compound	symmetry	system	theory	remark	result	experiment
YLaH6O6	P-6	-	SevenNet-0 (machine-learned potential)	-	formation energy -2.0 eV per atom	-
ordered Ge2.5Si0.5N4	Pm	Se_N (site 2 of 8), 1 in 16	GGA-PBE	doubtful: it includes the strain energy of another functional's geometry	substitution energy 2.8 eV	-
ordered Sn0.5Si0.5O2	Pmn2_1	(100) surface plane, 7.5 Å film	PBE+D3(BJ)	doubtful: it includes the strain energy of another functional's geometry	surface energy 1.7 J/m²	-
vacancy-ordered double perovskite Cs2PtCl6	Fm-3m	-	GGA-PBEsol	-	mean electronic relative permittivity 3.245; long-wavelength refractive index (mean over directions) 1.801; birefringence (extraordinary less ordinary index) 0.000	refractive index = 1.757 (on a powder)